Measurements on MnB (Pnma) find a saturation moment per atom of 0.9153 μB (polycrystal, 96.2% dense, 5 K, SQUID magnetometry). PBEsol gives FeB-type manganese monoboride a magnetization M of 0.87 Bohr magnetons per atom.

PBEsol gives orthorhombic VNbO4 in Cmmm (biaxial ε_∥ = +1%, (010) plane) a magnetization M of 0.31 Bohr magnetons per atom.

PBEsol gives α-cesium chromium trichloride in P63/mmc (ferromagnetic configuration) a magnetization M of 0.80 Bohr magnetons per atom.

PBEsol gives rhombohedral Co2Ni2Al3 in R-3m (biaxial ε_∥ = +1.2%, (0001) plane) (remark: doubtful) a magnetization M of 0.46 Bohr magnetons per atom.